DFT results

crystal & symmetry & case & theory & remark & result & experimental value \\
\hline
SnZrSi$_{2}$O$_{8}$ & Pm, no. 6 & - & DFT-PBEsol & - & mean distance from the Zr site to its 6 nearest neighbours 2.063 Å & - \\
Ti$_{3}$HfSi$_{4}$ & Pmmm, no. 47 & - & DFT-PBEsol & - & volume 14.8 Å³ per atom & - \\
pyrochlore yttrium hafnate & - & +0.5% uniaxial strain along [110] & DFT-PBE & doubtful: the differences between the cells may be largely numerical noise or rounding & mean electron mass 0.64 electron masses & - \\
HgCdSSe & R3m, no. 160 & +2.4% uniaxial strain along [0001] & DFT-PBEsol & - & lattice constant a 4.204 Å; lattice constant c 21.21 Å; density 6.508 g/cm³; mean distance to the nearest neighbour 2.571 Å; shortest distance from S to its first shell of neighbours 2.541 Å; longest distance from S to its first shell of neighbours 2.575 Å & - \\
Ti2NiCu & P21/m & - & MACE-MPA-0 (machine-learned potential) & - & volume 14.0 Å³ per atom & - \\
GeSi$_{2}$N$_{4}$ & Pm, no. 6 & at 5 GPa & DFT-PBE & - & lowest optical phonon at the zone centre (negative if imaginary) 128.3 cm⁻¹; mean electronic relative permittivity 4.502 & - \\
ZrPb$_{2}$GeN$_{4}$ & Cm, no. 8 & - & DFT-PBEsol & - & lattice constant a 9.650 Å; lattice constant b 5.929 Å; lattice constant c 5.408 Å; density 8.119 g/cm³; mean distance to the nearest neighbour 2.005 Å; β of the conventional cell 123.0 ° & - \\
RuZrC & P$\bar{6}$2m, no. 189 & -2.4% biaxial strain in the (11-20) plane & DFT-PBE & - & density of states within about 0.2 eV of the Fermi level 0.512 states/eV per atom; energy relative to the unstrained cell 21.62 meV/atom; mean in-plane stress, positive in tension -11.00 GPa & - \\
WCr7N8 & P3m1 & - & PET-OMat-S (machine-learned potential) & without LO-TO splitting & top optical phonon 711 cm⁻¹ & - \\
TiWTa$_{4}$C$_{6}$ & P3m1, no. 156 & - & TPSS & - & density of states within about 0.4 eV of the Fermi level 0.323 states/eV per atom & - \\
LiGaS2 & R3m & - & DFT-PBE & - & volume 20.5 Å³ per atom & LiGaS2 (Pna21): volume 20.01 Å³/atom (diffraction) \\
MoMn3O8 & P2/m & -1% biaxial strain in the (001) plane & SevenNet-l3i5 (machine-learned potential) & - & energy relative to the unstrained cell 1.364 meV/atom; mean in-plane stress, positive in tension -1.861 GPa & - \\
Cs5NaSe3 & P-62m & - & HSE06@PBE & - & theoretical band gap 2.01 eV & - \\
antiperovskite MgCCo3 & Pm-3m & spins ferromagnetic & DFT-PBE & - & lattice constant a 3.771 Å; density 6.597 g/cm³; mean distance to the nearest neighbour 2.042 Å & MgCCo3 (Pm-3m): a = 3.802 Å (powder X-ray diffraction) \\
WMoO6 & Cmm2 & started as Cmm2 (form 2) & PET-OMat-S (machine-learned potential) & - & volume 14.4 Å³ per atom & - \\
TaBiSr$_{2}$O$_{6}$ & Pmm2, no. 25 & - & SevenNet-0 (machine-learned potential) & - & volume 17.5 Å³ per atom & - \\
NbWSSe3 & P3m1 & - & PBE+D3(BJ) & - & volume 19.8 Å³ per atom & - \\
BiSbSeTe$_{2}$ & P2$_{1}$/m, no. 11 & +2.4% biaxial strain in the (010) plane & PBE+D3(BJ) & doubtful: the gap is so narrow that the bands may be crossed or inverted & theoretical smallest direct gap 0.316 eV & - \\
marcasite ferrous disulfide & - & +0.8% uniaxial strain along [001] & PW91 & - & theoretical band gap 1.04 eV & - \\
Ga$_{2}$InLuO$_{6}$ & R3, no. 146 & - & DFT-PBEsol & - & volume 11.5 Å³ per atom & - \\
gallium monosulfide (GaS) & - & two-dimensional (2D) nanosheet, +0.8% uniaxial strain in its plane, at right angles to a shortest lattice vector & revPBE+D3(BJ) & - & electron affinity 3.67 eV & - \\
HfZrO4 & Pc & +1.6% biaxial strain in the (001) plane & DFT-PBEsol & - & mean electron mass 2.32 electron masses & - \\
Nb$_{3}$Se$_{4}$ & - & two-dimensional (2D) nanosheet, on the lattice of Bi3Se4 & DFT-PBEsol & - & density of states within about 0.2 eV of the Fermi level 0.916 states/eV per atom & - \\
AuCu3-type ScIn3 & Pm-3m & - & DFT-PBE & - & density 6.905 g/cm³; mean distance to the nearest neighbour 3.211 Å; lattice constant a 4.541 Å; mean distance from the In site to its 12 nearest neighbours 3.211 Å & a = 4.477 Å (Cu3Au type) \\
AgLi$_{2}$F$_{6}$ & Cmmm, no. 65 & - & SevenNet-0 (machine-learned potential) & - & energy relative to the P42/mnm order 53.14 meV/atom & - \\
indium(II) telluride-II & - & - & PBE+D3 & - & bulk modulus 44 GPa & bulk modulus 69.7 GPa (6-coordinate) \\
gallium monophosphide (GaP) & P6$_{3}$/mmc, no. 194 & - & TPSS & - & density of states within about 0.2 eV of the Fermi level 0.371 states/eV per atom; mean Fermi velocity 7.264 10⁵ m/s; energy relative to the wurtzite structure 407.7 meV/atom & - \\
LiNbO3-type magnesium metastannate & - & at 5 GPa & DFT-r2SCAN & - & theoretical band gap 3.40 eV & MgSnO3 (phase not stated): optical gap 3.38 eV (film, direct allowed, spray-deposited from 1:1 Mg:Sn solution, annealed at 500 C, Tauc plot) \\
Sn$_{4}$GeSi$_{7}$ & Cm, no. 8 & -1% uniaxial strain along [010] & DFT (LDA) & - & density of states within about 0.4 eV of the Fermi level 0.128 states/eV per atom; energy relative to the unstrained cell 0.739 meV/atom; uniaxial stress, positive in tension -0.901 GPa & - \\
SnSi$_{2}$Ge$_{3}$ & I$\bar{4}$m2, no. 119 & -1.5% biaxial strain in the (001) plane & PET-OMat-S (machine-learned potential) & - & lowest optical phonon at the zone centre (negative if imaginary) 61.43 cm⁻¹ & - \\
Co$_{6}$WTa & P4/mmm, no. 123 & - & WC & - & density of states within about 0.2 eV of the Fermi level 0.945 states/eV per atom & - \\
Ag$_{2}$BaS$_{2}$ & P$\bar{3}$m1, no. 164 & - & DFT (LDA) & - & volume 22.2 Å³ per atom & volume 23.97 Å³/atom (diffraction) \\